{"formula": "β-PbO2", "sg": "P42/mnm", "case": "+1.5% biaxial strain in the (110) plane", "xc": "DFT (LDA)", "remark": "without LO-TO splitting", "highest Γ-point phonon frequency [cm⁻¹]": 624, "expt.": "unstrained PbO2 (P42/mnm): highest zone-centre phonon = 653 cm⁻¹ (Raman)"}
{"formula": "CoRh₂Ni", "sg": "I4̄m2, no. 119", "xc": "DFT-PBEsol", "D(E) averaged from about 0.2 eV below to about 0.2 eV above E_F [states/eV per atom]": 1.679, "Fermi-surface average of v_F [10⁵ m/s]": 2.527, "spin polarisation in the vicinity of the Fermi level [%]": -8.38, "isotropic shear modulus μ (Hill approximation) [GPa]": 123.2, "isotropic Young's modulus in the Voigt–Reuss–Hill (VRH) scheme [GPa]": 315.8, "elastic stiffness coefficient c11 [GPa]": 336.9}
{"formula": "HfSnS₄", "sg": "Cmmm, no. 65", "xc": "DFT-HSE06", "remark": "doubtful", "calculated min. direct gap [eV]": 0.299}
{"formula": "YPd₂Sn", "sg": "Fm3̄m, no. 225", "case": "at 2.5 GPa", "xc": "DFT-r2SCAN", "room-temperature resistivity [uOhm cm]": 94, "expt.": "YPd2Sn (Fm-3m) at ambient pressure: resistivity = 70.45 μΩ cm (polycrystal, 300 K, ac van der Pauw four-probe)"}